Simulation summary

PET-OMAD-S+D3(BJ) (machine-learned potential) run on InGaPSb in P3m1, at 1.5 GPa (remark: without LO-TO splitting) finished: highest zone-center phonon frequency = 349 cm-1
PET-OMat-S (machine-learned potential) run on Pt-Cu-Al compound PtCuAl in Imma (remark: without LO-TO splitting) finished: highest zone-center phonon frequency = 381 cm-1
PET-OMat-S (machine-learned potential) run on CuCdZn2O4 in Amm2 (remark: without LO-TO splitting) finished: highest zone-center phonon frequency = 545 cm-1
PET-MAD-S 1.6 (machine-learned potential) run on GeSe2, sheet, +3.2% biaxial strain in its plane (remark: without LO-TO splitting) finished: highest zone-center phonon frequency = 287 cm-1
LDA run on tungsten molybdenum selenide (WMoSe₄) in P6̄m2, +1.2% biaxial strain in the (0001) plane (remark: without LO-TO splitting) finished: highest zone-center phonon frequency = 346 cm-1
GGA-PBEsol run on ZrCaO₂S in P4/mmm (remark: without LO-TO splitting) finished: highest zone-center phonon frequency = 526 cm-1
GGA-PBEsol run on δ-WN, on the lattice of WC (remark: without LO-TO splitting) finished: highest zone-center phonon frequency = 476 cm-1
GGA-PBE run on cesium molybdenum sodium fluoride (Cs₂MoNaF₆) in Fm3̄m, -2.4% biaxial strain in the (111) plane (remark: without LO-TO splitting) finished: highest zone-center phonon frequency = 490 cm-1
GGA-PBEsol run on D03 GaFe₃ (remark: without LO-TO splitting) finished: highest zone-center phonon frequency = 286 cm-1
GGA-PBE run on Al₃P₂As in P3m1 (remark: without LO-TO splitting) finished: highest zone-center phonon frequency = 427 cm-1
PET-OMat-S (machine-learned potential) run on Fe-Co-Ni compound Fe₂Co₅Ni in P4/mmm (remark: without LO-TO splitting) finished: highest zone-center phonon frequency = 274 cm-1
MACE-MPA-0 (machine-learned potential) run on bismuth lead niobium oxide (BiPb₂NbO₆) in Pmm2 (remark: without LO-TO splitting) finished: highest zone-center phonon frequency = 813 cm-1
GGA-PBEsol run on lead titanium oxide (PbTiO₃) in Amm2, on the lattice of BaTiO3 (remark: without LO-TO splitting) finished: highest zone-center phonon frequency = 569 cm-1; vs lab value: unstrained PbTiO3 (tetragonal perovskite, P4mm): highest zone-centre phonon = 626.8 cm⁻¹ (ceramic, 300 K, unpolarised Raman)
MACE-MPA-0 (machine-learned potential) run on V₂Ta₂CN₃ in P3m1 (remark: without LO-TO splitting) finished: highest zone-center phonon frequency = 611 cm-1
PW91 run on rocksalt TaC in Fm3̄m (remark: without LO-TO splitting) finished: highest zone-center phonon frequency = 538 cm-1
MACE-MPA-0 (machine-learned potential) run on scandium tantalum oxide (ScTaO₄) in P4̄m2 (remark: without LO-TO splitting) finished: highest zone-center phonon frequency = 647 cm-1